According to r²SCAN, Hf3SiO8 (#215) has a volume of 10.4 Å³/atom.
At the r²SCAN level, CaSi2 (I41/amd) shows a volume of 20.4 Å³/atom. When CaSi2 (P-3m1) is measured, the volume is 22.25 Å³/atom (diffraction).
According to r²SCAN+rVV10, ScSbS3 (R-3m) has a volume of 23.0 Å³/atom.
At the HSE level, ZnMgO2 (#26) shows a volume of 11.9 Å³/atom.
According to r²SCAN+rVV10, Sc5CuIn3 (P63/mcm) has a volume of 21.9 Å³/atom.
According to r²SCAN+U, spinel cobalt orthogermanate has a volume of 10.3 Å³/atom.
At the r²SCANh level, Ga15Cu16BTe16S16 (#1) shows a volume of 22.2 Å³/atom.
At the r²SCAN+rVV10 level, SnAg5Mg2 (#123) shows a volume of 18.0 Å³/atom.
According to r²SCAN, Sc10C3Bi4 (#139) has a volume of 20.2 Å³/atom.
According to r²SCANh, MoSc3N4 (#13) has a volume of 10.9 Å³/atom.
At the r²SCAN level, CdHg2Se3 (#9) shows a volume of 29.3 Å³/atom.
At the r²SCAN level, D022 Pd3Ta (#139) shows a volume of 15.2 Å³/atom. Experimentally, it has a volume of 15.01 Å³/atom (diffraction).
According to revTPSS, Co4YB (#191) has a volume of 11.9 Å³/atom. When Co4YB (P6/mmm) is measured, the volume is 12.54 Å³/atom (diffraction).
At the r²SCAN level, ZnNa2Se2 (#72) shows a volume of 23.6 Å³/atom.
According to r²SCAN, ReSc23Se24S24 (#1) has a volume of 21.4 Å³/atom.
At the r²SCAN level, Mg4Ni5Sb4 (R3m) shows a volume of 17.1 Å³/atom.
According to r²SCAN+D4, ThSmPo6 (#38) has a volume of 34.7 Å³/atom.
According to r²SCAN+rVV10, GaSc5Te4 (#87) has a volume of 24.5 Å³/atom.
At the r²SCAN level, chromium diboride (#166) shows a volume of 7.8 Å³/atom. Measurements on CrB2 (P6/mmm) find a volume of 7.82 Å³/atom (diffraction).
According to r²SCAN, NiWSi (#62) has a volume of 12.5 Å³/atom.
According to r²SCAN, Y12Ag5In (Immm) has a volume of 27.9 Å³/atom.
According to r²SCAN, ZnCa5O6 (#12) has a volume of 13.0 Å³/atom.
At the r²SCAN+rVV10 level, Bi10Ra11 (#71) shows a volume of 44.6 Å³/atom.
According to r²SCAN, Li3SbS4 (Pmn21) has a volume of 21.9 Å³/atom.